DFT results

[PBE0@PBE] SnGe3Se3Te (#6), +2.4% biaxial strain in (001), no Poisson relaxation: theoretical minimum vertical band gap = 1.810 eV
[HSE06 hybrid DFT] Sn3Si13 (#160): theoretical minimum vertical band gap = 0.876 eV
[HSE06 hybrid DFT] MgCaOS (#186): theoretical minimum vertical band gap = 4.698 eV
[evGW0@PBEsol] AgK2Cs3Sb2 (#166), -1.2% isotropic strain within the (10-10) plane: theoretical minimum vertical band gap = 2.250 eV
[DFT-LDA] BiLi9Sb2 (#71), +0.75% isotropic strain within the (001) plane: theoretical minimum vertical band gap = 0.738 eV
[HSE06 hybrid DFT] AlIn2BN4 (#187) (remark: doubtful): theoretical minimum vertical band gap = 1.050 eV
[HSE06 hybrid DFT] Ga4Al3N4P3 (#44): theoretical minimum vertical band gap = 0.833 eV
[HSEsol] C7H7BrN2S (P-1), at 2 GPa: theoretical minimum vertical band gap = 4.299 eV, direction-averaged hole mass mh (harmonic mean) = 2.074 m0
[HSE06 hybrid DFT] In2ZnGeO6 (#146): theoretical minimum vertical band gap = 3.361 eV
[HISS] PbCdAg2S3Te (#8) (remark: doubtful): theoretical minimum vertical band gap = 0.685 eV
[HSE06 hybrid DFT] ZnPb2MgTe4 (#156): theoretical minimum vertical band gap = 1.879 eV
[HSE12s] PbTlSbBr6 (#149): theoretical minimum vertical band gap = 2.872 eV, direction-averaged hole mass mh (harmonic mean) = 0.702 m0
[HSE06 hybrid DFT] monoclinic BaBiO3 (C2/m): theoretical minimum vertical band gap = 2.031 eV
[HSE06 hybrid DFT] SnAsO4F (#12): theoretical minimum vertical band gap = 4.266 eV
[DFT-LDA] K3Mg2F7 (I4/mmm): theoretical minimum vertical band gap = 6.769 eV
[mTASK] SiSeS (#49): theoretical minimum vertical band gap = 4.172 eV
[HSE06 hybrid DFT] ZnAg2SiO4 (#7), +1.5% biaxial strain in (010), no Poisson relaxation: theoretical minimum vertical band gap = 2.318 eV
[GW (G0W0@r2SCAN)] mercurous fluoride (#139), at 1.5 GPa: theoretical minimum vertical band gap = 4.113 eV
[r2SCAN+D3(BJ)] C14H14Cl2N2OHg (#2): theoretical minimum vertical band gap = 2.164 eV
[B1WC] GaIn6P4As3 (#160): theoretical minimum vertical band gap = 0.774 eV
[BLYP] zirconia (#29): theoretical minimum vertical band gap = 3.987 eV; vs observed: ZrO2 (monoclinic, P21/c): smallest direct gap 5.3 eV (electron energy loss spectroscopy)
[r2SCAN meta-GGA] orthorhombic cesium lead bromide: theoretical minimum vertical band gap = 3.394 eV
[HSE06 hybrid DFT] CuYBaTe2Se (#36): theoretical minimum vertical band gap = 1.581 eV
[HSE06 hybrid DFT] Zn3Hg3Se5Te (#156): theoretical minimum vertical band gap = 0.560 eV
[GLLB-SC] PbPdHf (#216): theoretical minimum vertical band gap = 1.287 eV
[HSE06 hybrid DFT] CdAu2SiS2Se2 (#5): theoretical minimum vertical band gap = 1.610 eV, direction-averaged hole mass mh (harmonic mean) = 0.647 m0, VRH shear modulus G = 10.49 GPa, Hill-averaged Young's modulus = 28.84 GPa, isotropic Poisson ratio (VRH) = 0.375, vL (polycrystal) = 2.842 km s⁻¹
[PBE0] LaTaN2O (Fmmm): theoretical minimum vertical band gap = 2.331 eV; vs observed: LaTaN2O (alloy, Imma): band gap 2.0 eV (optical measurement)
[PBE0-1/3] stannite copper zinc germanium selenide: theoretical minimum vertical band gap = 2.220 eV; vs observed: Cu2ZnGeSe4 (I-4): band gap 1.38 eV (powder, diffuse reflectance)
[r2SCAN meta-GGA] Mg3CdZn3O7 (R3m), +2.4% biaxial strain in the (0001) plane, other dimensions held: theoretical minimum vertical band gap = 1.066 eV
[GW (G0W0@PBEsol)] Tl5Br4I (C2/m): theoretical minimum vertical band gap = 3.036 eV
[HSE06 hybrid DFT] Hg2Mg3SeTe4 (#160), with the lattice vectors of Cd3Hg2SeTe4: theoretical minimum vertical band gap = 1.097 eV
[DFT-LDA] Zn2HgCdTe4 (#8), +1% biaxial strain in (001), no Poisson relaxation (remark: doubtful: the gap is so narrow that the bands may be crossed or inverted): theoretical minimum vertical band gap = 0.052 eV